First-principles data

At the revTPSS level, CaPd2AsP3 [Imm2] (remark: doubtful: it includes the strain energy of another functional's geometry) shows a formation energy per atom of -0.44 eV atom⁻¹. According to r2SCAN0, GaS₄ScSr [P4/nbm, tetragonal] (lattice parameters set to SrGaAlS₄ values) has a calculated E_g (direct) of 5.070 eV. At the PET-MAD-S 1.6 (machine-learned potential) level, YScAl2N4 [P2/m] (+2.4% biaxial strain in the (001) plane) shows a strain energy E_s of 18.91 meV atom⁻¹ and a mean in-plane stress (negative in compression) of 11.39 GPa. According to DFT-r2SCAN, O₈SiZr₃ [I4̄2m, tetragonal] has a mean atomic volume of 10.7 Å³/atom. According to DFT-r2SCAN, Ta4NbW [C2/m] (+1.6% biaxial strain in the (010) plane) (remark: without LO-TO splitting) has a highest-frequency Γ mode without LO–TO splitting of 202 1/cm. At the DFT (LDA) level, Gd₃RbS₆Tl₂ [C2/m, monoclinic] shows a largest atomic spin magnetic moment of 6.906 μ_B. According to rVV10, Mn₈SeTe₇ [P3m1, trigonal] (lattice parameters set to Zn₈SeTe₇ values) has a near-Fermi-level density of states (DOS, window half-width ≈ 0.4 eV) of 0.969 states/eV per atom, a near-E_F spin polarization of -57.61 % and a largest atomic spin magnetic moment of 4.212 μ_B. At the DFT-HSE06 level, CaS₃Sr₂ [P3̄m1, trigonal] shows a calculated E_g of 3.43 eV. At the PBEsol0+SOC level, As₅GaIn₄ [I4̄, tetragonal] (lattice parameters set to In₄GaP₅ values) shows a calculated E_g (direct) of 1.722 eV. In the lab, In0.8Ga0.2As (alloy, zinc blende, F-43m) shows a band gap of 0.56 eV (film, 77 K, photoluminescence). At the DFT-PBEsol level, MgPt₂Ta [Pmm2, orthorhombic] shows a frequency of the lowest Γ-point optical mode (negative values denote imaginary frequencies) of 59.55 1/cm, an e-ph coupling constant of 0.583 and a mean free path l_e of conduction electrons at 300 K of 5.747 nm. According to DFT-r2SCAN, Ga₂GeLi [P4/mmm, tetragonal] has a bulk elastic modulus of 57 GPa. According to DFT-r2SCAN, RaMg2TeS2 [Immm] (on the lattice of RaMg2SeS2) has a frequency of the lowest Γ-point optical mode (negative values denote imaginary frequencies) of 37.51 1/cm, an ε_∞ (isotropic average) of 5.316 and a mean long-wavelength refractive index of 2.306. At the HSE06+D3(BJ) level, PtS₆SnZr [P3m1, trigonal] shows a mean atomic volume of 20.0 Å³/atom. At the DFT-HSE06 level, C₂Ti₃ [P3̄m1, trigonal] (remark: without LO-TO splitting) shows a highest-frequency Γ mode without LO–TO splitting of 648 1/cm. According to r2SCAN+rVV10, beta-Si3N4 [P63/m] (+0.5% biaxial strain in the (0001) plane) has a strain energy E_s of 0.884 meV atom⁻¹ and a mean in-plane stress (negative in compression) of 2.972 GPa. According to DFT-PBEsol, Lu₅O₁₂ScTa [P1, triclinic] has a shear modulus (VRH average) of 71.46 GPa, a Hill-averaged Young's modulus of 187.8 GPa, a Γ-point frequency of the computational cell's topmost phonon branch of 767.3 1/cm, an energy of mixing ΔE_mix (reference states: Sc₆TaO₁₂ and Lu₆TaO₁₂, both in space group R3̄) of 3.305 meV atom⁻¹, a Poisson's ratio (Voigt–Reuss–Hill average) of 0.314 and an aggregate compressional wave velocity V_P of 5.375 km/s. At the r2SCAN+SOC level, AgAuSn₄ [P4/mmm, tetragonal] shows a formation energy per atom of 0.05 eV atom⁻¹. At the DFT-PBEsol level, La2Mn2O3Te2 [Immm] (remark: without LO-TO splitting) shows a highest-frequency Γ mode without LO–TO splitting of 426 1/cm. According to DFT-PBEsol, C₄Ca₂N₄SSe₃ [P1, triclinic] (remark: doubtful) has a directional harmonic mean hole mass ⟨1/m_h*⟩⁻¹ of 1.345 m_e. At the DFT-r2SCAN level, Ge₂PbSn [Pmc2₁, orthorhombic] (-1.6% biaxial strain parallel to (001)) (remark: without LO-TO splitting) shows a highest-frequency Γ mode without LO–TO splitting of 232 1/cm. According to DFT-HSE06, Se₂TlY [R3̄m, rhombohedral] has a mean atomic volume of 29.2 Å³/atom. According to MACE-MPA-0 (machine-learned potential), Co₄Cr₃Zn [R3̄m, rhombohedral] has a shear modulus (VRH average) of 45.24 GPa, a Hill-averaged Young's modulus of 124.3 GPa, an elastic modulus C11 of 291.8 GPa, an elastic modulus C12 of 117.9 GPa, an elastic modulus C13 of 85.27 GPa and an elastic modulus C33 of 324.1 GPa. At the HSE12s level, AuCaHg₃ [I4mm, tetragonal] shows a near-Fermi-level density of states (DOS, window half-width ≈ 0.2 eV) of 0.389 states/eV per atom. At the DFT-HSE06 level, AlAs₂Ga [P2₁/m, monoclinic] (lattice parameters set to GaAlP₂ values) shows a calculated E_g (direct) of 0.720 eV. At the MACE-MPA-0+D3(BJ) (machine-learned potential) level, CaO₈SrW₂ [I4̄, tetragonal] shows a bulk elastic modulus of 72 GPa. According to PET-MAD-S 1.6 (machine-learned potential), Ge₄LaSr [I4̄m2, tetragonal] has a mean atomic volume of 24.4 Å³/atom. At the BEEF-vdW level, AsGeSbZn [Cc, monoclinic] shows a calculated E_g of 0.00 eV. At the DD-RSH-CAM level, LaS₃Y [Cmcm, orthorhombic] shows a calculated E_g of 1.93 eV. Experimentally, LaS3Y (P21/m) has a band gap of 2.0 eV (at an unstated temperature). At the SevenNet-0 (machine-learned potential) level, GeSi₄Sn₃ [Cmm2, orthorhombic] (remark: without LO-TO splitting) shows a highest-frequency Γ mode without LO–TO splitting of 435 1/cm. At the DFT-PBEsol level, Al₄As₄GaInP₂ [Cm, monoclinic] shows a calculated E_g of 1.40 eV. According to DFT-r2SCAN, NiPSr₂ [Amm2, orthorhombic] (lattice parameters set to Ca₂NiP values) has an intrinsic resistivity at 300 K of 64.6 μΩ·cm. According to DFT-PBEsol, Ba₂ClP [R3̄m, rhombohedral] has a formation energy per atom of -1.70 eV atom⁻¹.